Computed values

| Compound | Space group | System | observed | Method | Remark | Result |
|---|---|---|---|---|---|---|
| GaSBr | Pmmn, No. 59 | - | - | r²SCAN | doubtful: it includes the strain energy of another functional's geometry | heat of formation -0.83 eV atom⁻¹ |
| MnZnSe2 | C2/m, No. 12 | +1% biaxial strain in the (001) plane | - | PBEsol | - | average volume per atom 18.8 Å³/atom |
| BaCdSbF | P4/nmm, No. 129 | - | volume = 25.53 Å³/atom (200 K, diffraction) | PBEsol | - | average volume per atom 25.0 Å³/atom |
| KI | Pm-3m | - | KI (Fm-3m): volume = 43.78 Å³/atom (diffraction) | PBE | - | average volume per atom 40.8 Å³/atom |
| SnSi3C2Ge2 | Cm | -1% uniaxial strain along [001] | - | PBEsol | - | lattice parameter a 11.93 angstrom; lattice constant b 3.592 angstrom; c-axis lattice parameter 6.250 angstrom; density 4.675 g/cc; average distance from each atom to its closest neighbor 2.066 angstrom; shortest bond length from C to its first coordination sphere 1.868 angstrom |
| MnPTe3 | C2, No. 5 | - | - | HSE06 | - | net magnetization 0.01 Bohr magnetons per atom |
| Mg2HgIn2Sn | Pm, No. 6 | - | - | LDA | - | calculated band gap 0.00 eV |
| SnGeSi2O8 | C2 | +3% biaxial strain in the (001) plane, other dimensions held | - | PBE | - | calculated Eg^dir 3.307 eV |
| VOS | Pmn21 | - | - | PBEsol | - | average volume per atom 13.2 Å³/atom |
| ordered Ta0.5Nb0.5WCN | Pmm2, No. 25 | +3% biaxial strain in the (001) plane | - | r²SCAN | - | DOS within ~0.2 eV of EF 0.068 states/eV per atom; average of the two in-plane principal stresses (tension taken as positive) 23.02 GPa |
| ilmenite-type zinc metasilicate | R-3, No. 148 | - | - | PET-MAD-S 1.6 (machine-learned potential) | - | lowest optical phonon frequency at Γ (imaginary shown as negative) 149.7 1/cm |
| Mg3CdTe4 | P-43m | - | - | r²SCAN | - | average volume per atom 34.1 Å³/atom |
| Sn3Sb4 | P63/m, No. 176 | - | - | PET-OMat-S (machine-learned potential) | - | lowest optical phonon frequency at Γ (imaginary shown as negative) 23.02 1/cm |
| Sr2HfNbO6 | P4/mmm, No. 123 | - | - | r²SCAN | - | average volume per atom 13.6 Å³/atom |
| TiReSe4 | P-6m2, No. 187 | - | - | r2SCAN+rVV10 | doubtful: the cells may be in different spin or electronic states, so their differences needn't come from the stated change | DOS within ~0.2 eV of EF 0.470 states/eV per atom |
| gallium(III) phosphate | I-4, No. 82 | +2.4% uniaxial strain along [110] | - | rSCAN | - | average electron effective mass 0.55 m_0 |
| ordered Ga0.125Al0.875As | C2/m, No. 12 | -2.25% uniaxial strain along [100], other dimensions held | - | WC | - | DOS within ~0.4 eV of EF 0.202 states/eV per atom |
| LaLuNb2O8 | C2, No. 5 | - | - | HSE06@PBE | - | calculated band gap 5.67 eV |
| BaCoOSe | Cmcm, No. 63 | -1.2% biaxial strain in the (001) plane | - | PET-OMat-S (machine-learned potential) | - | average volume per atom 21.3 Å³/atom |
| Li2OsFeN6 | R-3 | at 8 GPa | - | PBE | - | change in cell volume -5.537 % |
| TiAg | P4/nmm | - | - | r²SCAN | - | DOS within ~0.2 eV of EF 0.528 states/eV per atom; mean Fermi speed 4.260 10⁵ m/s |
| K2Ti6V2O17 | C2/m, No. 12 | - | - | PBE+U | - | heat of formation -3.15 eV atom⁻¹ |
| cupric selenide | P42/mmc, No. 131 | - | - | PBEsol | - | DOS within ~0.2 eV of EF 0.335 states/eV per atom; mean Fermi speed 7.710 10⁵ m/s |
| Sr2CrCoO6 | P4/mmm, No. 123 | - | - | PBEsol | - | net magnetization 0.30 Bohr magnetons per atom |